Computed values

## Hf2Zr2CN3 (C2/m)
GGA-PBEsol results
computed band gap: 0.00 eV

## ordered ZnTe₀.₇₅Se₀.₂₅ (#215)
PBEsol+D3(BJ) results
computed band gap: 1.25 eV

## CoAl2 (P-3m1), (10-10) surface, 4.8 Å film
GGA-PBE results
density of states within about 0.2 eV of the Fermi level: 0.837 states/eV per atom
spin polarisation near the Fermi level: -62.13 %
largest spin moment on one atom: 1.565 μB

## ordered Mg₀.₈Cd₀.₂S (#160)
GGA-PBE results
lowest optical phonon at the zone centre (negative if imaginary): 37.14 cm⁻¹

## magnesium cadmium telluride (MgCd₂Te₃) (#44), (010) face, film thickness 6.9 Å
PET-OMAD-S (machine-learned potential) results
surface energy: 0.28 J/m2

## NbTi₃CN₃ (#160)
GGA-PBEsol results
density of states within about 0.4 eV of the Fermi level: 0.390 states/eV per atom

## monoclinic ZrO₂
LAK results
remark: doubtful: it includes the strain energy of another functional's geometry
energy of formation: -3.81 eV/atom
measured: formation enthalpy -258.2 kcal/mol, or -3.732 eV/atom (baddeleyite)

## Ru-Co compound RuCo₂ (#164), (0001) face, film thickness 12.2 Å
GGA-PBE results
remark: not the ground state
computed band gap: 0.00 eV

## niobium tungsten silicide (NbW₂Si₆) (#12), (001) face, film thickness 13.5 Å
PET-OMAD-S (machine-learned potential) results
surface energy: 2.71 J/m2

## nickel silicide (NiSi) (#59), (010) face, film thickness 11.4 Å
r²SCAN results
density of states within about 0.2 eV of the Fermi level: 0.346 states/eV per atom

## KAu4Sn2 (I4/mcm), Na substituting for K, 1 in 4
r2SCAN+rVV10 results
density of states within about 0.4 eV of the Fermi level: 0.336 states/eV per atom

## zinc-blende AlP (F-43m), (110) surface, 11.7 Å film
PW91 results
electron affinity: 4.34 eV

## Ag (Fm-3m), (001) surface, 14.2 Å film
rev-vdW-DF2 results
work function: 4.59 eV
measured: work function 4.64 eV (fcc, single crystal, (001) face)

## RuNiSi4 (P4/mmm), neutral Ni vacancy, 24-atom cell
GGA-PBE results
mean outward shift of the defect site's first shell of neighbours: -0.069 Å
largest shift of a host atom: 0.069 Å

## PtAg3 (Pm-3m), (111) surface, 4.6 Å film
GGA-PBEsol results
work function: 5.06 eV

## cobalt nickel silicide (CoNi₄Si₁₀) (#71), point defect Cu_Ni (site 1 of 2), x_Cu = 12.5%
r²SCAN results
density of states within about 0.4 eV of the Fermi level: 0.221 states/eV per atom

## 1T-TiSe₂, 2D form, 2 layers thick
PBE+D3(BJ) results
cleavage energy: 0.60 J/m2

## Bi₆Sb₂SeSTe₁₀ (#1)
optB86b-vdW results
remark: doubtful: it includes the strain energy of another functional's geometry
energy of mixing from Bi3SbSeTe5 and Bi3SbSTe5 in the Cm structure: 0.049 meV/atom

## MoSeS (#6), 2D form, layer count 1
HSE06@PBE results
computed smallest direct gap: 2.133 eV

## potassium gold oxide (K₃AuO) (#221), point defect N_O, 1 in every 7 substituted
DFT-LDA results
remark: doubtful: it includes the strain energy of another functional's geometry
substitution energy: 5.24 eV

## WC-type NbN (P-6m2), (11-20) surface, 5.9 Å film
DFT-LDA results
work function: 4.29 eV
measured: NbN (phase not stated): work function 3.92 eV

## GeSi5N8 (Pm), neutral Ar interstitial, 28-atom cell, from the pure elements
PET-OMat-S (machine-learned potential) results
defect formation energy: 3.44 eV

## demicheleite-(I) (BiSI) (#62), (010) face, film thickness 8.3 Å
HSE06@PBE results
computed band gap: 2.93 eV
measured: bulk BiSI (Pnma): band gap 1.59 eV

## CSi₇(112̄0) surface (#160), film thickness 9.1 Å
GGA-PBEsol results
work function: 4.95 eV

## niobium silicide (NbSi₂) (#151), point defect Hf_Nb, 1 in every 9 substituted
GGA-PBE results
remark: doubtful: it includes the strain energy of another functional's geometry
substitution energy: 0.20 eV

## tin titanium sulfide (SnTiS₄) (#164), vanadium incorporated on the titanium sublattice, 1 in every 4 substituted
HSEsol results
remark: doubtful: the step to a band edge, which was taken from another method's bands, may not hold here
computed gap between filled and empty levels: 0.041 eV

## K2Au2GeSe4 (Fddd), (010) surface, 7.0 Å film
DFT-LDA results
computed smallest direct gap: 1.918 eV

## Mo-Re-Ni compound MoReNi₄ (#12), (100) face, film thickness 11.5 Å
GGA-PBE results
density of states within about 0.2 eV of the Fermi level: 0.982 states/eV per atom

## M'-TaYO₄ (#13)
PW91 results
volume: 12.5 Å³/atom
measured: volume 12.21 Å³/atom (diffraction)

## WSBr(001) surface (#216), film thickness 15.1 Å
GGA-PBE results
surface energy: 0.25 J/m2

## Bi-Pd compound BiPd (#194), (101̄0) face, film thickness 3.7 Å
GGA-PBEsol results
work function: 4.72 eV

## bismuth telluride (Bi₂Te₃), point defect Si_Bi in a sheet, x_Si = 7.14%
GGA-PBE results
electron affinity: 4.90 eV